Computed values

formula	symmetry	method	V/N [Å³/atom]	expt.
CuPd3H4	Pm-3m, No. 221	r2SCAN	8.3	-
ordered SnSe0.5S0.5	Pmc21, No. 26	rev-vdW-DF2	26.1	-
Co2Ta2Si	Immm, No. 71	PBE	13.9	-
ZrScN2	P42/mmc, No. 131	r2SCAN	11.7	-
IrNiLuB	P1, No. 1	r2SCAN	14.0	-
BeLi2SiO4	I-42m, No. 121	r2SCAN	8.6	BeLi2SiO4 (Pc): volume = 8.88 Å³/atom (diffraction)
SnNbScB2	Amm2, No. 38	r2SCAN	14.7	-
OsTcTa2	Fm-3m, No. 225	r2SCAN	15.9	-
tetragonal BiOCl	-	r2SCAN+rVV10	18.6	volume = 18.52 Å³/atom (diffraction)
ScAgTe2	P3m1, No. 156	HSE06+D3	27.6	-
USb2O6	C2/m, No. 12	r2SCAN+rVV10	14.7	volume = 14.96 Å³/atom (diffraction)
Ba3N2H4	R-3m, No. 166	r2SCAN+rVV10	17.9	-
AlNaO2	I-42d, No. 122	r2SCAN	12.1	-
MgDy2O2Cl4	P-3m1, No. 164	rev-vdW-DF2	20.5	-
HgNaSb	P63mc, No. 186	r2SCAN+rVV10	25.6	-
Ni2BaSi2	Cmcm, No. 63	r2SCAN	19.7	volume = 19.70 Å³/atom (diffraction)